Computed values

* CsInBr₂ [R3̄m, rhombohedral]: DD-RSH-CAM theoretical band gap E_g 4.3 eV
* In2GaAl3P6 [P-4m2]: r²SCAN (remark: without LO-TO splitting) highest Γ-point phonon frequency 457 cm⁻¹
* Sr₂BeN₂ [I4/mmm, tetragonal]: r²SCAN atomic volume 17 Å^3/atom
* Mo₂TiSi₃ [Amm2, orthorhombic], +0.75% uniaxial strain along [010]: HSE (remark: without LO-TO splitting) highest Γ-point phonon frequency 409 cm⁻¹
* Ga₂NSb [Pmc2₁, orthorhombic], at 4 GPa: DFT-LDA DOS within ~0.2 eV of E_F 0.207 states/eV per atom
* β-NaS [P63/mmc], +2% biaxial strain in the (0001) plane: GGA-PBEsol atomic volume 22 Å^3/atom; vs experiment: unstrained NaS (R-3m): volume = 26.23 Å³/atom (diffraction)
* Rb2KTlCl4 [P2/m], on the lattice of Rb2KTlBr4: DFT-LDA lowest zone-center optical phonon frequency (negative if imaginary) 25.89 cm⁻¹, ⟨ε_∞⟩ 2.765, orientationally averaged refractive index in the long-wavelength limit 1.663
* CdSe [Fm3̄m, cubic], at 2 GPa: DFT-LDA atomic volume 21 Å^3/atom; vs experiment: CdSe (P63mc) at ambient pressure: volume = 28.05 Å³/atom (diffraction)
* cubic BaFeO₃ [Pm3̄m, cubic], -1.2% biaxial strain in the (111) plane: r2SCAN+SOC magnetization M 0.8 Bohr magnetons per atom; vs experiment: unstrained BaFeO3 (cubic perovskite, Pm-3m): saturation moment per atom = 0.7 μB (powder, in a saturating field, magnetisation)
* KTlS₃ [Cmc2₁, orthorhombic]: HSE theoretical direct band gap 1.819 eV
* Zr₃In₂Al [P4/mmm, tetragonal]: GGA-PBEsol E_form -0.4 eV per atom
* AgNaSn₂Br₆ [R3, rhombohedral]: HSE D_calc 4.048 g/cc, average nearest-neighbor distance ⟨d_NN⟩ 2.785 Å, lattice constant a 7.650 Å, lattice constant c 20.59 Å, Br-site bond length averaged over the 4 nearest neighbours 3.035 Å
* CdZn₃Se₂Te₂ [Cm, monoclinic]: PET-MAD-S 1.6+D3(BJ) (machine-learned potential) lowest zone-center optical phonon frequency (negative if imaginary) 41.46 cm⁻¹
* ZrSiO₄ [I4̄m2, tetragonal]: GGA-PBEsol Debye temperature from elastic constants 361.2 K; vs experiment: ZrSiO4 (zircon, metamict): Debye temperature = 607.5 K (single crystal, 298 K, from elastic constants, metamict (radiation-damaged), another sample, Hill average, ultrasonic pulse)
* Sn₂Ge₂STe₃ [R3m, rhombohedral]: GGA-PBEsol atomic volume 27 Å^3/atom
* MgZn3SeSTe2 [Pm]: GGA-PBEsol CBM effective mass 0.12 m₀
* Al6AsSb5 [P3m1]: GGA-PBEsol bulk modulus 56 GPa
* Hg₄Zn₃Se₂Te₅ [R3m, rhombohedral], +2.4% biaxial strain in the (11-20) plane: HSE E_strained − E_unstrained 9.182 meV atom⁻¹, mean in-plane normal stress in the tension-positive convention 1.906 GPa
* TiAgCu₂ [I4/mmm, tetragonal], on the lattice of TiRhCu2: PBEsol+SOC DOS within ~0.2 eV of E_F 0.828 states/eV per atom, average Fermi velocity 2.493 10⁵ m/s
* CV2 [P-3m1], -2.4% uniaxial strain along [11-20]: HISS atomic volume 10 Å^3/atom; vs experiment: unstrained CV2 (Pbcn): volume = 10.99 Å³/atom (diffraction)
* TiAg [Pmma], +1.2% biaxial strain in the (010) plane: GGA-PBEsol atomic volume 16 Å^3/atom; vs experiment: unstrained TiAg (P4/mmm): volume = 17.17 Å³/atom (diffraction)
* Cs4AuHCl2 [P2/m], +1.5% uniaxial strain along [010], other dimensions held: PET-MAD-S 1.6 (machine-learned potential) lowest zone-center optical phonon frequency (negative if imaginary) 23.77 cm⁻¹
* YCu₃Ga₂ [Cmmm, orthorhombic]: HSE DOS within ~0.2 eV of E_F 0.313 states/eV per atom
* Sr₂ZnO₂Cl₂ [I4/mmm, tetragonal]: HISS bulk modulus 64 GPa
* CaAuF₅ [P1̄, triclinic], +1% biaxial strain in the (001) plane: r²SCAN E_strained − E_unstrained 0.619 meV atom⁻¹, mean in-plane normal stress in the tension-positive convention 0.578 GPa
* GaVO4 [Cmcm]: DFT-LDA ⟨ε_∞⟩ 4.450, orientationally averaged refractive index in the long-wavelength limit 2.109
* HfAu3S4 [P-43m]: GGA-PBEsol lowest zone-center optical phonon frequency (negative if imaginary) 14.61 cm⁻¹
* PtTe₅ [Cmmm, orthorhombic], at 3 GPa: r2SCAN+rVV10 lattice constant a 3.963 Å, unit-cell edge length b 14.16 Å, lattice constant c 5.924 Å, D_calc 8.322 g/cc, average nearest-neighbor distance ⟨d_NN⟩ 2.830 Å, shortest Te–X distance (X in the first shell) 2.676 Å
* BaScCuTe₃ [P2₁/m, monoclinic]: PET-OMat-S (machine-learned potential) atomic volume 31 Å^3/atom
* RbGaPH [P63mc], on the lattice of RbAlPH: GGA-PBEsol lowest zone-center optical phonon frequency (negative if imaginary) 57.64 cm⁻¹, ⟨ε_∞⟩ 6.631, orientationally averaged refractive index in the long-wavelength limit 2.575, extraordinary minus ordinary refractive index -0.546
* SnGe₃O₄ [P1, triclinic], +2.25% biaxial strain in the (001) plane, other dimensions held: DD-r2SCANH theoretical direct band gap 2.982 eV
* ZrPt₆Si₄ [P6̄m2, hexagonal], on the lattice of ZrNi6Si4: r²SCAN (remark: doubtful: the average over energy may be far from the value at the Fermi level itself, and can even change the other way) DOS within ~0.4 eV of E_F 0.315 states/eV per atom